Simulation summary

* potassium lanthanum hafnium oxide KLaHf2O6 (Pmm2): SevenNet-l3i5 (machine-learned potential) volume 14.1 Å³ per atom
* w-BN (P63mc), +2% biaxial strain in the (11-20) plane: PET-OMat-S (machine-learned potential) volume 6.2 Å³ per atom; vs experiment: unstrained BN (F-43m): volume 5.91 Å³/atom (diffraction)